scandium carbodiimide (space group No. 167), point defect Al_i / r²SCAN (remark: with one Sc atom pushed out of its site) / volume that one added Al atom takes up: -27.8 Å³
AgMgGaTe3 (space group No. 81) / HSE06+D3 / net moment: 0.00 μB per atom
Rb3Sc2Cl9 (space group R-3c) / r2SCAN+rVV10 / elongation of the equilibrium shape: 1 / flatness of the equilibrium shape: 1.1 / share of the equilibrium shape on its main form of face: 57 % / mean surface energy of the equilibrium shape: 0.19 J/m² / formation energy of a 5 nm particle: -2.446 eV per atom / sphericity of the equilibrium shape: 0.91
Fe5Co4Ge (space group R-3m), (0001) surface / r²SCAN / work function: 4.73 eV
KY7Mo8F48 (space group No. 2) / r2SCAN+U / density: 3.70 g/cm³ / energy above competing phases: 80 meV/atom
Fe3Rh4Ge (space group Im-3m) / r²SCAN / shear modulus: 66 GPa / Young's modulus: 181 GPa
BaGa2SiS6 (001) surface (space group No. 1) / r²SCAN (remark: may be polar) / surface energy: 0.52 J/m²
Mg2RhCu3 (space group No. 166) / r2SCAN+rVV10 / net moment: 0.00 μB per atom
Hg3SeS2 (33-1) surface (space group No. 9) / r²SCAN / surface energy: 0.23 J/m²
TaVW (space group I4mm), (001) surface / r²SCAN / surface energy: 2.90 J/m²
TbMgCo4 (space group No. 216) / r²SCAN (remark: 4f moments left out) / largest atomic moment: 1.72 μB / magnetisation: 0.75 T / size of the spin polarisation at Fermi level: 65 % / lead of parallel spins over the best other order: 58 meV per magnetic atom [expt.: net moment 0.467 μB/atom (nearly saturated at 9 T, at 10 K, by magnetometry, on a polycrystal)]
TiRh4 (space group I4/m) / r²SCAN / density: 10.92 g/cm³ / energy above competing phases: 74 meV/atom / cohesive energy: 5.76 eV/atom / states at Fermi level: 0.66 per eV per atom
Cu2BeGeTe4 (space group No. 82) / r²SCAN / volume: 25.6 Å³ per atom
Sc4CSe3 (space group No. 65) / r²SCAN / energy of formation: -1.61 eV per atom
Ti5Si2C3 (space group No. 166), B at infinite dilution / r²SCAN / heat of solution of B on C's site: 0.22 eV / heat of solution of B on C's site at saturation: 1.36 eV / change of volume by one atom of B on C's site: 3.3 Å³
monoclinic cobalt monogermanide, compare: structure / LDA against the same structure relaxed again / energy in LDA above the lower structure in its try's report: -12 meV per atom
Ta5NbC4 (space group C2/m), (11-2) surface / RPBE / adsorption energy of H by RPBE: -1.10 eV
Bi3SeS3 (space group No. 11) / r2SCAN+rVV10 / density: 6.76 g/cm³ / energy above competing phases: 123 meV/atom / cohesive energy: 3.10 eV/atom / states at Fermi level: 0.27 per eV per atom
ErAgS2 (space group No. 109) / HSE (remark: 4f levels left out) / calculated least direct gap: 3.25 eV
Eu2H3I (space group P-3m1) / r2SCAN+rVV10 / bulk modulus: 41 GPa
Sc5HfC4 (space group C2/m), (001) surface / r²SCAN / surface energy: 1.42 J/m²
NiSi3P4 (space group No. 121) / r²SCAN / shear modulus: 70 GPa / Young's modulus: 176 GPa
Ho2SnTe (space group I41/amd), (101) surface / r²SCAN / work function: 3.60 eV
Y2FeCrO6 (space group No. 14), neutral point defect V_O, under oxygen-rich conditions / r2SCAN+U / defect formation energy: 5.25 eV